First-principles data

Calculations on TiCuAl<sub>3</sub> (space group #156) with optB86b-vdW yield a volume per atom of 16.5 Å³ per atom.
With PBEsol, we obtain for CsSnCO3F (space group P-6m2) a frequency of the lowest Γ-point optical mode (negative values denote imaginary frequencies) of -215.4 cm-1, an ε<sub>∞</sub> (isotropic average) of 3.866, a n<sub>∞</sub> (orientational average) of 1.966 and a Δn (n<sub>e</sub> − n<sub>o</sub>) of -0.136.
With PET-MAD-S 1.6+D3(BJ) (machine-learned potential), we obtain for AlS (space group C2/m) a volume per atom of 22.0 Å³ per atom.
With r2SCAN, we obtain for LiAsF<sub>6</sub> (space group #225) an ε(0) of 5.1.
With BEEF-vdW, we obtain for Mo<sub>3</sub>Al<sub>5</sub> (space group #65) (remark: doubtful: it includes the strain energy of another functional's geometry) an E<sub>f</sub> of -0.17 eV/atom.
With rVV10, we obtain for Y<sub>2</sub>C<sub>3</sub>N<sub>6</sub> (space group #12) a volume per atom of 12.9 Å³ per atom.
With PET-OMAD-S (machine-learned potential), we obtain for WPt<sub>3</sub> (space group #47) a volume per atom of 15.0 Å³ per atom.
With WC, we obtain for BaAu<sub>5</sub> (space group #191) a density of states within about 0.4 eV of the Fermi energy of 0.400 states/eV per atom and a highest Γ-point phonon frequency of the simulation cell of 171.7 cm-1.
Calculations on GaAl<sub>2</sub>Sb<sub>3</sub> (space group #156) (external pressure of 8 GPa) with SCAN+rVV10 yield a calculated minimum direct energy gap of 1.081 eV.
Calculations on ZnCdC2N4 (space group R-3m) (1 + 1 superlattice) with r2SCAN yield a density ρ of 4.483 g cm⁻³, a mean distance to the closest neighbouring atom of 1.492 angstrom, a unit-cell edge length a of 3.390 angstrom, a lattice parameter c of 28.78 angstrom, an average nearest-neighbor distance around Cd (CN = 6) of 2.336 angstrom and an average nearest-neighbor distance around Zn (CN = 6) of 2.227 angstrom.
Calculations on Sc<sub>2</sub>MnAuC (space group #123) (external pressure of 4 GPa) with r2SCAN+rVV10 (remark: not the ground state) yield a density of states within about 0.2 eV of the Fermi energy of 0.425 states/eV per atom, a spin polarisation of the electronic states near the Fermi level of 12.26 % and a largest local spin magnetic moment μ<sub>spin</sub> of 3.145 Bohr magnetons.
Calculations on GaIn2BP4 (space group Pm) with HSE06 yield a calculated band-gap energy of 1.13 eV.
Calculations on Ca<sub>5</sub>Te<sub>3</sub>SSe (space group #8) with HSE06 yield a calculated band-gap energy of 2.30 eV.
With vdW-DF-cx, we obtain for Sc2O2S (space group P-3m1) an E<sub>f</sub> of -3.37 eV/atom. As measured, Sc2O2S (hexagonal, P63/mmc) has a formation enthalpy of -1828 kJ/mol (298 K).
With TASK, we obtain for AgF<sub>2</sub> (space group #14) a calculated band-gap energy of 0.00 eV. Measurements on AgF2 (alpha-AgF2, Pbca) find a band gap of 2.2 eV (ceramic, spectroscopic ellipsometry).
Calculations on MgTiTa (space group P4/nmm) with PBEsol (remark: without LO-TO splitting) yield a highest phonon wavenumber at q = 0 (without LO–TO splitting) of 275 cm-1.